r2SCAN predicts that Cu1 Eu1 In4 in Cmcm has a calculated density of 7.96 g/cc, a formation energy ΔE$_{cp}$ relative to the most competing phases of -9 meV/atom, an E$_{coh}$ of 2.98 eV/atom and a D(E$_{F}$) of 0.34 per eV per atom. r2SCAN gives Sc1 Te1 in Fm-3m an atomic volume of 25.5 A^3/atom. In the lab, Sc1 Te1 (P63/mmc) shows a volume of 24.71 Å³/atom (293 K, diffraction).